Simulation summary

Al3Ti4Ta2NbO20 (Cm) by r²SCAN → density 5.59 g/cm³, energy above competing phases 29 meV/atom, cohesive energy 6.83 eV/atom
tetragonal lithia (P42/mnm, #136) by r²SCAN → electronic permittivity by r2SCAN 2.81; vs measured: Li2O (Fm-3m): electronic permittivity = 2.68 (infrared reflectivity)
half-Heusler ZrPtSn by r²SCAN → shear modulus 70 GPa, Young's modulus 182 GPa
LiAlO2 (R-3m) by r²SCAN → density 2.82 g/cm³, energy above competing phases 239 meV/atom, cohesive energy 5.44 eV/atom; vs measured: LiAlO2 (phase not stated): density = 2.55 g/cm³
orthorhombic Ba2AlSbTe5 (Pnma, #62) by r²SCAN+rVV10 → lowest optical vibration 33 cm⁻¹, highest vibration at Γ, with the longitudinal shift 343 cm⁻¹
Hg2Ga4GeSiP8 (P2), (120) surface by r²SCAN (remark: may be polar) → surface energy 0.80 J/m2
cubic perovskite CaNiH3 by PBEsol → phonon-limited resistivity at 300 K along the best direction 2.55 μΩ cm, ratio of the highest to the lowest resistivity by direction 1.00, phonon-limited resistivity at 77 K by Ziman's formula 0.13 μΩ cm, rise of the phonon-limited resistivity with temperature at 300 K 0.767 % per K, Drude lifetime of the electrons at 300 K 69.9 fs, plasma energy in PBEsol 5.24 eV
monoclinic Sr4Sb2Se (Cc, #9) by r²SCAN+rVV10 → net magnetic moment 0.00 μB/atom
(101) tetragonal KAuH3 surface (I4/mmm, #139) by r²SCAN+rVV10 → surface energy 0.38 J/m2
rhombohedral Sc2MgB6 (R-3m, #166) by r²SCAN → bulk modulus 182 GPa
rhombohedral MgFe2PdO6 (R3, #146) by r²SCAN+U → largest atomic moment 3.95 μB, lead of parallel spins over the best other order -85 meV per magnetic atom
monoclinic molybdic oxide (C2/m, #12) by HSE06 → calculated band gap 4.33 eV; vs measured: MoO3 (orthorhombic, Pnma): band gap = 3.03 eV (powder, UV-vis diffuse reflectance)